DFT results

When ordered K0.5Na0.5MgF3 (Fm-3m) is calculated with PBE, the ΔH_f is -3.22 eV per atom.
We ran r2SCAN on CePt2B (P6_222) and found that its ΔH_f is -0.98 eV per atom.
When ScCoPb (P6_3/mmc) is calculated with r2SCAN, the ΔH_f is -0.18 eV per atom.
We ran r2SCAN on Zr2Fe3Si4 (Cmce) and found that its ΔH_f is -0.56 eV per atom.
When LiBaF3 (Pm-3m) is calculated with r2SCAN, the ΔH_f is -3.80 eV per atom.
When ScRh2Al (P4/mmm) is calculated with r2SCAN, the ΔH_f is -1.11 eV per atom.
When K2PH2 (Cm) is calculated with PBEsol, the ΔH_f is -0.28 eV per atom.
Experimentally, In2O3 (R-3c) has a formation enthalpy of -925.92 kJ/mol (α, 298 K). We ran HSE06 on corundum-type In2O3 and found that its ΔH_f is -1.61 eV per atom.
In the lab, WO2 (P21/c) shows a formation enthalpy of -589.6 kJ/mol, or -2.037 eV/atom (298 K, Kubaschewski thermochemical tables). When WO2 (Pmn2_1) is calculated with r2SCAN, the ΔH_f is -2.02 eV per atom.
Measurements on LiOH(H2O) (monoclinic, C2/m) find a formation enthalpy of -791 kJ/mol, or -1.37 eV/atom. When LiOH·H2O (C2/m) is calculated with optB86b-vdW, the ΔH_f is -1.29 eV per atom.
When UPS (I4mm) is calculated with PBE, the ΔH_f is -1.19 eV per atom.
We ran r2SCAN+U on Li3Co2(PO4)(P2O7) (C2) and found that its ΔH_f is -2.29 eV per atom.
We ran PBE on AgO2 (Pa-3) and found that its ΔH_f is 0.05 eV per atom.
We ran PBE on wolframite-type GaTaO4 and found that its ΔH_f is -2.41 eV per atom.
We ran PBE on CuCr2S4 (Pbam) and found that its ΔH_f is -0.31 eV per atom.
We ran r2SCAN on triclinic TlSbS2 and found that its ΔH_f is -0.42 eV per atom.
When Li4Ni3F12 (R-3) is calculated with r2SCAN, the ΔH_f is -2.50 eV per atom.
We ran HSE06+D3 on I6BrCl (P1) and found that its ΔH_f is -0.03 eV per atom.
We ran r2SCAN on Sc3Ni2ZnAl3 (P-62m) and found that its ΔH_f is -0.55 eV per atom.
When MnTi2O4 spinel is calculated with r2SCAN, the ΔH_f is -2.82 eV per atom.
We ran r2SCAN+rVV10 on hexagonal ZnIn2S4 (P-3m1) and found that its ΔH_f is -0.76 eV per atom.
When CuSnF6 (P-1) is calculated with optB86b-vdW, the ΔH_f is -2.18 eV per atom.
We ran r2SCAN on Ca2CoFeO5 (Pmc2_1) and found that its ΔH_f is -2.26 eV per atom.
We ran r2SCAN on CaCu5-type LaCo5 (P6/mmm) and found that its ΔH_f is 0.04 eV per atom.